Calculated properties

SnBiSbSe4 in #160 / r2SCAN meta-GGA / density of states within about 0.2 eV of the Fermi energy 0.363 states/eV per atom
Mn2Sb in P4/nmm / DFT-LDA (remark: not the ground state) / density of states within about 0.2 eV of the Fermi energy 1.142 states/eV per atom / spin polarization near the Fermi level 6.37 % / highest spin magnetic moment among all atomic sites 2.682 Bohr magnetons; vs observed: ordered moment = 3.87 μB (Cu2Sb type, for Mn, site M(II))
Al2SbI in #187 / r²SCAN+rVV10 / density of states within about 0.2 eV of the Fermi energy 0.393 states/eV per atom
CuAu2In3 in #156 / DFT (PBE) (remark: doubtful) / density of states within about 0.2 eV of the Fermi energy 0.369 states/eV per atom
CeZn5 in #191, biaxially strained by +1.2% in the (11-20) plane / DFT (PBEsol) (remark: doubtful) / density of states within about 0.2 eV of the Fermi energy 1.258 states/eV per atom / spin polarization near the Fermi level 56.32 %
NiPdGe2 in #31, biaxially strained by -1.5% in the (001) plane / DFT (PBEsol) / density of states within about 0.2 eV of the Fermi energy 0.293 states/eV per atom / ΔE vs. the undeformed cell 4.702 meV atom⁻¹ / mean in-plane stress (negative in compression) -3.322 GPa
ordered Mg0.25Zn0.75S in #221, pressurized to 10 GPa / DFT-LDA (remark: doubtful) / density of states within about 0.2 eV of the Fermi energy 0.103 states/eV per atom
PtPdSi2 in #11 / LDA (VWN) / density of states within about 0.2 eV of the Fermi energy 0.267 states/eV per atom
Si7C in #156, lattice parameters set to Ge7C values / TPSS / density of states within about 0.2 eV of the Fermi energy 0.061 states/eV per atom
NbMoIr6 in #187 / DFT (PBEsol) / density of states within about 0.2 eV of the Fermi energy 0.468 states/eV per atom
B2 TiAu / DFT-LDA / density of states within about 0.2 eV of the Fermi energy 1.723 states/eV per atom / mean magnitude of the group velocity on the Fermi surface 2.687 10⁵ m/s / highest spin magnetic moment among all atomic sites 0.000 Bohr magnetons; vs observed: TiAu (Pmma): ordered moment = 0.15 μB (for Ti, at 2 K, by neutron diffraction, on a polycrystal)
Hf2TiIrSi4 in Pm / r2SCAN meta-GGA / density of states within about 0.2 eV of the Fermi energy 0.415 states/eV per atom
A15 Nb3Sn in Pm-3n / WC / density of states within about 0.2 eV of the Fermi energy 1.423 states/eV per atom
manganese phosphorus triselenide in #12, lattice parameters set to MnPS3 values / DFT (PBE) / density of states within about 0.2 eV of the Fermi energy 0.375 states/eV per atom / spin polarization near the Fermi level 63.95 % / highest spin magnetic moment among all atomic sites 4.188 Bohr magnetons; vs observed: unstrained MnPSe3 (R-3): ordered moment = 3.6 μB (for Mn, 1.5 K, neutron powder diffraction)
MoReS3Te in P3m1 / PBE+D3(BJ) / density of states within about 0.2 eV of the Fermi energy 0.484 states/eV per atom / spin polarization near the Fermi level 5.79 % / highest spin magnetic moment among all atomic sites 0.227 Bohr magnetons
CdIn2GeO6 in P-6m2, at 5 GPa / DFT (PBEsol) / density of states within about 0.2 eV of the Fermi energy 0.087 states/eV per atom
HfVTiN3 in #156 / SCAN / density of states within about 0.2 eV of the Fermi energy 0.464 states/eV per atom
InGaPSb in P3m1, +2% biaxial strain in the (0001) plane, other dimensions held / r²SCAN+D3(BJ) / density of states within about 0.2 eV of the Fermi energy 0.129 states/eV per atom
ordered Mn3Al0.5Ga0.5C in #225 / optB88-vdW / density of states within about 0.2 eV of the Fermi energy 0.761 states/eV per atom / spin polarization near the Fermi level -39.37 % / highest spin magnetic moment among all atomic sites 1.324 Bohr magnetons
ordered Ti0.5Hf0.5Si2 in #22 / DFT (PBE) / density of states within about 0.2 eV of the Fermi energy 0.337 states/eV per atom
ordered Hf0.25Ti0.75Si in #6, biaxially strained by +1.5% in the (001) plane / SCAN / density of states within about 0.2 eV of the Fermi energy 0.277 states/eV per atom
half-Heusler MgCuSb in #216, +1.5% (001) biaxial strain, out-of-plane dimension fixed / r2SCAN meta-GGA / density of states within about 0.2 eV of the Fermi energy 0.102 states/eV per atom
CuSnO2 in #99, biaxially strained by -1.2% in the (001) plane / rev-vdW-DF2 (remark: doubtful) / density of states within about 0.2 eV of the Fermi energy 0.249 states/eV per atom
MnFe2Co in #156 / DFT (PBE) / density of states within about 0.2 eV of the Fermi energy 1.326 states/eV per atom / mean magnitude of the group velocity on the Fermi surface 2.785 10⁵ m/s